{"compound": "orthorhombic caesium germanium bromide", "space_group": "Cmcm", "method": "r²SCAN+rVV10", "mean atomic volume [Å³/atom]": 34.0}
{"compound": "monoclinic BaP2O5F2", "space_group": "C2", "method": "r2SCAN", "mean atomic volume [Å³/atom]": 14.1}
{"compound": "monoclinic Y2C2HCl", "space_group": "Cm", "method": "r2SCAN", "mean atomic volume [Å³/atom]": 16.4}
{"compound": "La4Rh3", "space_group": "I-43d", "method": "r2SCAN", "mean atomic volume [Å³/atom]": 25.9, "lab value": "volume = 25.70 Å³/atom (diffraction)"}
{"compound": "orthorhombic CaCuHg2In2", "space_group": "Pmma", "method": "r2SCAN", "mean atomic volume [Å³/atom]": 22.5}
{"compound": "monoclinic ordered Sr1.5Ca0.5AgO3", "space_group": "Cm", "method": "r²SCAN+rVV10", "mean atomic volume [Å³/atom]": 14.9}
{"compound": "Li5(O2)F3", "space_group": "R3m", "method": "r2SCAN", "mean atomic volume [Å³/atom]": 8.2}
{"compound": "orthorhombic Ba2LaGaO5", "space_group": "Ima2", "method": "r2SCAN", "mean atomic volume [Å³/atom]": 16.3}